Measurements on unstrained Sn (I41/amd) find a volume of 27.05 Å³/atom (diffraction).
Q: What does SevenNet-0 (machine-learned potential) give for beta-tin (space group I41/amd) (+4.5% biaxial strain in the (001) plane)?
A: The V/N is 30.4 Å^3/atom.

Task: estimate the PBEsol result for yttrium dialuminide (space group Fd-3m).
Answer: V/N 19.8 Å^3/atom